Computed values

* Ga₂Al₂Sb₂O₉ [Pbam]: r²SCAN frequency of the highest phonon mode 905 cm⁻¹, highest LO phonon frequency at Γ 905 cm⁻¹, DOS-weighted average phonon frequency ω_av 398 cm⁻¹, Debye temperature θ_D from the average phonon frequency 763 K, widest gap in the phonon density of states 56 cm⁻¹, zero-point energy 74.0 meV atom⁻¹
* NdMgSi2 [I41/amd]: r²SCAN frequency of the highest phonon mode 472 cm⁻¹, DOS-weighted average phonon frequency ω_av 218 cm⁻¹, Debye temperature θ_D from the average phonon frequency 419 K, widest gap in the phonon density of states 19 cm⁻¹, zero-point energy 40.6 meV atom⁻¹, c_V(298 K) 0.399 J g⁻¹ K⁻¹
* Sr4HfZr3O12 [P-1]: r²SCAN frequency of the highest phonon mode 794 cm⁻¹, DOS-weighted average phonon frequency ω_av 300 cm⁻¹, Debye temperature θ_D from the average phonon frequency 575 K, widest gap in the phonon density of states 143 cm⁻¹, zero-point energy 55.8 meV atom⁻¹, c_V(298 K) 0.411 J g⁻¹ K⁻¹
* H₉Si₃N [P1̄]: r²SCAN+rVV10 frequency of the highest phonon mode 2240 cm⁻¹, highest LO phonon frequency at Γ 2239 cm⁻¹, DOS-weighted average phonon frequency ω_av 949 cm⁻¹, Debye temperature θ_D from the average phonon frequency 1821 K, widest gap in the phonon density of states 1150 cm⁻¹, zero-point energy 176.6 meV atom⁻¹
* Hf₂ZrNi₄As₄ [Pm]: r²SCAN (remark: may be too low, without LO-TO splitting) frequency of the highest phonon mode 294 cm⁻¹
* K₃Ta₃O₆(BO₃)₂ [P6̄2m]: r²SCAN frequency of the highest phonon mode 1417 cm⁻¹, highest LO phonon frequency at Γ 1417 cm⁻¹, DOS-weighted average phonon frequency ω_av 408 cm⁻¹, Debye temperature θ_D from the average phonon frequency 784 K, widest gap in the phonon density of states 154 cm⁻¹, zero-point energy 76.0 meV atom⁻¹
* Ba2ZnSe3 [Pnma]: r²SCAN+rVV10 frequency of the highest phonon mode 226 cm⁻¹, DOS-weighted average phonon frequency ω_av 115 cm⁻¹, Debye temperature θ_D from the average phonon frequency 220 K, widest gap in the phonon density of states 0 cm⁻¹, zero-point energy 21.4 meV atom⁻¹, c_V(298 K) 0.252 J g⁻¹ K⁻¹
* CsFe₂Se₃ [Cmcm]: r²SCAN+rVV10 frequency of the highest phonon mode 316 cm⁻¹, DOS-weighted average phonon frequency ω_av 147 cm⁻¹, Debye temperature θ_D from the average phonon frequency 282 K, widest gap in the phonon density of states 0 cm⁻¹, zero-point energy 27.3 meV atom⁻¹, c_V(298 K) 0.294 J g⁻¹ K⁻¹; vs experiment: Debye temperature 164 K (single crystal, calorimetric, T^3 term of the low-temperature specific heat)
* KInP₂O₇ [P2₁/c]: r²SCAN frequency of the highest phonon mode 1267 cm⁻¹, highest LO phonon frequency at Γ 1267 cm⁻¹, DOS-weighted average phonon frequency ω_av 469 cm⁻¹, Debye temperature θ_D from the average phonon frequency 900 K, widest gap in the phonon density of states 141 cm⁻¹, zero-point energy 87.3 meV atom⁻¹
* ZnBeS₂ [I4̄2d]: r²SCAN frequency of the highest phonon mode 595 cm⁻¹, highest LO phonon frequency at Γ 595 cm⁻¹, DOS-weighted average phonon frequency ω_av 305 cm⁻¹, Debye temperature θ_D from the average phonon frequency 585 K, widest gap in the phonon density of states 126 cm⁻¹, zero-point energy 56.7 meV atom⁻¹
* Ir₃Ge₇ [Im3̄m]: r²SCAN (remark: may be too low, without LO-TO splitting) frequency of the highest phonon mode 283 cm⁻¹
* SrCuRuO₅ [C2/c]: r²SCAN (remark: has imaginary modes; may be too low, without LO-TO splitting) frequency of the highest phonon mode 696 cm⁻¹